Computed values

| formula | space group | system | expt. | theory | remark | result |
|---|---|---|---|---|---|---|
| hexagonal RuOs | P$\bar{6}$m2 | superlattice with a 1 + 1 repeat | - | r²SCAN | - | density of electronic states g(E) within roughly 0.4 eV on either side of the Fermi level 0.683 states/eV per atom; directionally averaged bare plasma frequency 8.608 eV; bare in-plane plasma frequency ω$_p$,ab 8.200 eV; c-axis Drude plasma frequency 9.372 eV; direction-averaged ρλ 5.136 10⁻¹⁶ Ω m²; ρ$_{0λ}$ within the basal plane 5.803 10⁻¹⁶ Ω m² |
| orthorhombic PdCoSi$_2$ | Pmmn | - | - | optB88-vdW | - | density of electronic states g(E) within roughly 0.4 eV on either side of the Fermi level 0.452 states/eV per atom; spin polarization around the Fermi energy -29.90 %; largest local magnetic moment (spin contribution) 0.329 μB |
| orthorhombic Y$_2$MnNiCo$_2$ | Pmma | superlattice with a 1 + 1 repeat | - | GGA-PBE | - | density of electronic states g(E) within roughly 0.4 eV on either side of the Fermi level 1.056 states/eV per atom; spin polarization around the Fermi energy -15.48 %; largest local magnetic moment (spin contribution) 2.366 μB |
| MoSe$_2$ | - | two-dimensional structure, parallel-stacked bilayer, Se on top of Se | - | HSE06@PBE | - | ionization potential 5.35 eV |
| In4N2SbAs | Pmm2 | 1 + 1 superlattice | - | optB88-vdW | - | E$_{form}$ 0.15 eV per atom |
| monoclinic SnGePAs | Cm | - | - | GGA-PBE | - | density of electronic states g(E) within roughly 0.4 eV on either side of the Fermi level 0.267 states/eV per atom |
| CdSc$_2$Se$_4$ | - | two-dimensional structure, two stacked monolayers, same orientation, selenium above deeper-lying selenium | - | PBE+D3(BJ) | - | ionization potential 5.43 eV |
| PbI$_2$ | - | two-dimensional structure, bilayer, 180° twist, I above subsurface I | - | PET-OMAD-S+D3(BJ) (machine-learned potential) | - | interlayer binding energy E$_b$ of the two sheets 0.323 J/m² |
| monoclinic Al$_3$Ga$_3$P$_4$As$_2$ | Cm | superlattice with a 2 + 2 repeat | - | GGA-PBEsol | - | average volume per atom 21.1 Å³/atom |
| monoclinic AlIn$_2$GaN$_4$ | Cm | superlattice with a 1 + 1 repeat | - | GGA-PBE | - | mean interatomic distance between aluminum and its 4 nearest neighbouring atoms 1.950 Å; mean interatomic distance between gallium and its 4 nearest neighbouring atoms 2.002 Å |
| CdCl$_2$ | - | two-dimensional structure, 2L, θ = 180°, Cl atop Cd | - | PBE+D3(BJ) | - | E$_{vac}$ − E$_{CBM}$ 4.22 eV |
| Na2BiSbS3Te | Cm | 1 + 1 superlattice | - | BLYP | doubtful: it includes the strain energy of another functional's geometry | E$_{form}$ -0.63 eV per atom |
| MgZnCd2Te4 | Pmm2 | 2 + 2 superlattice | - | GGA-PBEsol | - | electron band mass 0.09 m_e |
| monoclinic InGaSeS | Pm | superlattice with a 3 + 3 repeat | - | GGA-PBEsol | - | hole conductivity effective mass (directional harmonic mean) 0.430 m_e |
| monoclinic PdIrCo$_4$Pt$_2$ | P2/m | superlattice with a 1 + 1 repeat | - | LDA | - | density of electronic states g(E) within roughly 0.4 eV on either side of the Fermi level 1.276 states/eV per atom; spin polarization around the Fermi energy -40.53 %; largest local magnetic moment (spin contribution) 1.857 μB |
| HfSnCl8 | P2 | 1 + 1 superlattice | - | GW (G0W0@PBE) | - | computed energy gap 4.80 eV |
| AsSbSe$_2$Te | - | two-dimensional structure, 2L, θ = 180°, Se atop Te | - | r²SCAN | doubtful | ionization potential 5.35 eV |
| monoclinic InGaNAs | Pm | superlattice with a 1 + 1 repeat | - | MACE-MPA-0 (machine-learned potential) | - | E$_{form}$ -0.02 eV per atom |
| Al2Ga2N2PAs | Pm | 3 + 3 superlattice | - | GGA-PBEsol | - | average volume per atom 15.8 Å³/atom |
| hexagonal Ti$_2$AlN | P6$_3$/mmc | - | - | LDA | - | average volume per atom 12.5 Å³/atom |
| TaS$_2$ | - | two-dimensional structure, parallel-stacked bilayer, S on top of S | - | GGA-PBE | - | work function Φ 5.08 eV |
| Si | - | - | volume 20.02 Å³/atom (diffraction) | GGA-PBE | - | average volume per atom 20.5 Å³/atom |
| tetragonal Au | I4/mmm | - | Au (Fm-3m): volume 16.96 Å³/atom (diffraction) | EAM (force field) | - | average volume per atom 17.2 Å³/atom |
| InTe | - | two-dimensional structure, parallel-stacked bilayer, Te on top of Te | - | PBE+D3(BJ) | - | ionization potential 5.19 eV |